{"formula": "NiSi2Zr", "sg": "Pmn21, no. 31", "xc": "PBE", "remark": "doubtful: it includes the strain energy of another functional's geometry", "formation energy [eV per atom]": -0.64}
{"formula": "Cd3S2Se", "sg": "Imm2, no. 44", "xc": "r²SCAN+D3(BJ)", "remark": "doubtful: it includes the strain energy of another functional's geometry", "formation energy [eV per atom]": -0.81}
{"formula": "Ca3MgSi2", "sg": "Pn-3m, no. 224", "xc": "PBE", "formation energy [eV per atom]": -0.33}
{"formula": "Ag2BiInLi4", "sg": "R3m, no. 160", "xc": "PBEsol", "formation energy [eV per atom]": -0.34}
{"formula": "Ge2Si2TaTi", "sg": "F222, no. 22", "xc": "PET-OMat-S (machine-learned potential)", "formation energy [eV per atom]": -0.40}
{"formula": "Zr3TiSe8", "sg": "Pmm2", "xc": "LDA", "remark": "doubtful: it includes the strain energy of another functional's geometry", "formation energy [eV per atom]": -1.13}
{"formula": "β-tungsten disilicide", "xc": "r2SCAN", "formation energy [eV per atom]": -0.23, "expt.": "WSi2 (I4/mmm): formation enthalpy -91.8 kJ/mol"}
{"formula": "ordered As2Se2.5S0.5", "case": "free-standing 2D crystal", "xc": "PBEsol", "remark": "doubtful: it includes the strain energy of another functional's geometry", "formation energy [eV per atom]": -0.03}
{"formula": "Hf3Ti", "sg": "Imm2", "xc": "PBE", "formation energy [eV per atom]": 0.03}
{"formula": "Ge2BiSbTe2Se3", "sg": "Cm", "xc": "PBE+rVV10L", "remark": "doubtful: it includes the strain energy of another functional's geometry", "formation energy [eV per atom]": -0.18}
{"formula": "Zn2Ni2TiSiO8", "sg": "Imm2", "xc": "r²SCAN+rVV10", "formation energy [eV per atom]": -2.17}
{"formula": "ordered Ga0.5Al0.5P", "sg": "Cm, no. 8", "xc": "PBE+D3(BJ)", "remark": "doubtful: it includes the strain energy of another functional's geometry", "formation energy [eV per atom]": -0.49}
{"formula": "Sc4SeTe4S", "case": "sheet", "xc": "r2SCAN", "remark": "doubtful: it includes the strain energy of another functional's geometry", "formation energy [eV per atom]": -1.44}
{"formula": "S4SnZr", "sg": "C2/m, no. 12", "xc": "MACE-MPA-0 (machine-learned potential)", "remark": "doubtful: it includes the strain energy of another functional's geometry", "formation energy [eV per atom]": -0.90}
{"formula": "tetragonal silicon disulfide", "sg": "I-42d, no. 122", "xc": "PBEsol", "formation energy [eV per atom]": -0.66, "expt.": "SiS2 (Ibam): formation enthalpy -250 kJ/mol (298 K, thermochemical tables)"}
{"formula": "Cl8CuFeLi4", "sg": "C2/m, no. 12", "xc": "PET-OMat-S (machine-learned potential)", "formation energy [eV per atom]": -1.46}
{"formula": "In5As3Sb2", "sg": "Cm", "xc": "PBE+D2", "remark": "doubtful: it includes the strain energy of another functional's geometry", "formation energy [eV per atom]": 0.12}
{"formula": "CoNiSi2", "sg": "P21, no. 4", "xc": "LDA", "remark": "doubtful: it includes the strain energy of another functional's geometry", "formation energy [eV per atom]": -0.65}
{"formula": "Al2As2In2PSb", "sg": "Amm2, no. 38", "xc": "PET-OMAD-S (machine-learned potential)", "formation energy [eV per atom]": -0.23}
{"formula": "Pb2Bi2Te5", "sg": "Cm", "xc": "PET-OMAD-S (machine-learned potential)", "formation energy [eV per atom]": -0.23, "expt.": "Pb2Bi2Te5 (P-3m1): formation enthalpy -225 kJ/mol"}
{"formula": "CGeSiSn", "sg": "P3m1, no. 156", "xc": "PBEsol", "remark": "doubtful: it includes the strain energy of another functional's geometry", "formation energy [eV per atom]": 0.41}
{"formula": "BiCo4Sb3Zr4", "sg": "P-43m, no. 215", "xc": "PBE", "formation energy [eV per atom]": -0.68}
{"formula": "C3Mo2W", "sg": "Cm, no. 8", "xc": "PET-OMat-S (machine-learned potential)", "formation energy [eV per atom]": -0.20}
{"formula": "CdCl2-type cadmium(II) bromide", "sg": "R-3m, no. 166", "case": "free-standing 2D crystal, number of layers: 1", "xc": "MS2", "remark": "doubtful: it includes the strain energy of another functional's geometry", "formation energy [eV per atom]": -0.96}